DFT results

Stillinger-Weber (force field) gives CdHg₃Zn₄Te₈ in #156 (remark: without LO-TO splitting) a highest zone-center phonon frequency of 269 cm-1.
r2SCAN gives Rb2NaGaI4 in P2/m (on the lattice of K2NaGaI4) (remark: without LO-TO splitting) a highest zone-center phonon frequency of 134 cm-1.
r2SCAN predicts that L12 TaCo₃ (-0.75% (001) biaxial strain) (remark: without LO-TO splitting) has a highest zone-center phonon frequency of 283 cm-1.
HSE06 gives Co₂SbAsS₂ in #4 (remark: without LO-TO splitting) a highest zone-center phonon frequency of 407 cm-1.
LDA predicts that Hg3ZnSe4 in I-42m (remark: without LO-TO splitting) has a highest zone-center phonon frequency of 216 cm-1.
LDA predicts that Fe₃Al in #225 (remark: doubtful: the run may have ended in a false, metastable or unconverged electronic or spin state; without LO-TO splitting) has a highest zone-center phonon frequency of 392 cm-1.
HSE06 gives SrPd₂In in #194 ([112̄0] axis strained uniaxially by -0.5%) (remark: without LO-TO splitting) a highest zone-center phonon frequency of 180 cm-1.
PBEsol predicts that GaAl₂PAs₂ in #119 ([001] axis strained uniaxially by -2%) (remark: without LO-TO splitting) has a highest zone-center phonon frequency of 412 cm-1.
r2SCAN gives HfIr in #51 (remark: without LO-TO splitting) a highest zone-center phonon frequency of 162 cm-1.
optPBE-vdW predicts that TeSe₂ in #5 ([010] axis strained uniaxially by +1.6%) (remark: doubtful: it relaxed to a cell whose proportions differ from the given one's by over 8%; without LO-TO splitting) has a highest zone-center phonon frequency of 173 cm-1.
PBEsol gives SrMoO₄ in #125 (remark: without LO-TO splitting) a highest zone-center phonon frequency of 874 cm-1. Experiment gives SrMoO4 (I41/a) a highest zone-centre phonon of 887 cm⁻¹ (powder, Raman).
MACE-MPA-0 (machine-learned potential) gives Ga3Al2As3P2 in Cm (+2.25% shear strain between [001] and [010]) (remark: without LO-TO splitting) a highest zone-center phonon frequency of 410 cm-1.
r2SCAN predicts that InGa₅P₅Sb in #156 (+2.4% (0001) biaxial strain) (remark: without LO-TO splitting) has a highest zone-center phonon frequency of 368 cm-1.
PBEsol predicts that Zr₅Sn in #65 (remark: without LO-TO splitting) has a highest zone-center phonon frequency of 199 cm-1.
r2SCAN+D3(BJ) gives SrAgI₂Br in #5 (remark: without LO-TO splitting) a highest zone-center phonon frequency of 153 cm-1.
PBEsol predicts that Mg₂Hg₄Se₅S in #8 (+0.75% (100) biaxial strain) (remark: without LO-TO splitting) has a highest zone-center phonon frequency of 331 cm-1.
optPBE-vdW predicts that chalcopyrite-type ZnSnSb₂ (+2.4% (001) biaxial strain) (remark: without LO-TO splitting) has a highest zone-center phonon frequency of 176 cm-1.
r2SCAN predicts that SnGe6Pb in R3m (remark: without LO-TO splitting) has a highest zone-center phonon frequency of 264 cm-1.
PBEsol predicts that Ba₃BeN₂O in #123 (remark: without LO-TO splitting) has a highest zone-center phonon frequency of 1180 cm-1.
Stillinger-Weber (force field) gives CdHg2Zn3S6 in P3m1 (remark: without LO-TO splitting) a highest zone-center phonon frequency of 451 cm-1.
HSE06 predicts that Au₄AgIn in #12 ([001] axis strained uniaxially by +0.8%) (remark: without LO-TO splitting) has a highest zone-center phonon frequency of 146 cm-1.
HSE06 gives Ti₂VMo₂ in #166 (remark: without LO-TO splitting) a highest zone-center phonon frequency of 264 cm-1.
PET-OMat-S (machine-learned potential) gives Ta₃ZrW₂ in #123 (remark: without LO-TO splitting) a highest zone-center phonon frequency of 176 cm-1.
HSE06 predicts that Sn3Si6C in Imm2 (remark: without LO-TO splitting) has a highest zone-center phonon frequency of 502 cm-1.